First-principles data

With DFT-HSE06, we obtain for HgIF (R3m) a computed band gap of 3.01 eV.
With DFT-HSE06, we obtain for majindeite (Mg2Mo3O8) a computed band gap of 2.98 eV.
With DFT-HSE06, we obtain for potassium azide (P2/m) a computed band gap of 4.92 eV.
Calculations on YBr4O(ClO2) (Pc) with DFT-HSE06 yield a computed band gap of 2.79 eV.
Calculations on sodium phosphorodithioate (Cm) (start: r²SCAN) with GW (G₀W₀@r²SCAN) yield a computed band gap of 5.99 eV.
With r²SCAN+rVV10, we obtain for silver lead zinc sulfide (Ag2PbZnS4) (I-4) a computed band gap of 0.00 eV.
Calculations on cesium rubidium bismuth fluoride (CsRb2BiF6) (Pmmm) with DFT-HSE06 yield a computed band gap of 5.71 eV.
With rev-vdW-DF2, we obtain for GaBr3Cl6 (R-3) a computed band gap of 1.57 eV.
Calculations on cesium gold nitride (Cs2AuN3) (P4/mbm) with G0W0 with spin-orbit coupling yield a computed band gap of 4.84 eV.
Calculations on osmium beryllium silicide (Os2Be3Si) (C2) with DFT-PBEsol yield a computed band gap of 0.00 eV.
Calculations on palladium platinum chloride (PdPtCl6) (P-1) with r²SCAN+rVV10 yield a computed band gap of 0.38 eV.
Measurements on BaTi2O5 (C2) find a band gap of 3.4 eV (single crystal, optical absorption edge). Calculations on BT2 (Cmmm) with DFT-r2SCAN yield a computed band gap of 1.78 eV.
With DFT-r2SCAN, we obtain for titanium osmium carbide (Ti2OsC) (I4mm) a computed band gap of 0.00 eV.
Calculations on Cs2NaIrF6 (Fm-3m) with DFT-HSE06 yield a computed band gap of 4.51 eV.
Measurements on MgGeO3 (Pbca) find an optical gap of 5.68 eV (polycrystal, 295 K, diffuse reflectance). With DFT-HSE06, we obtain for ilmenite-type magnesium metagermanate a computed band gap of 6.01 eV.
With DFT-PBEsol, we obtain for palladium mercury lead sulfide (Pd3HgPbS2) (R-3m) a computed band gap of 0.00 eV.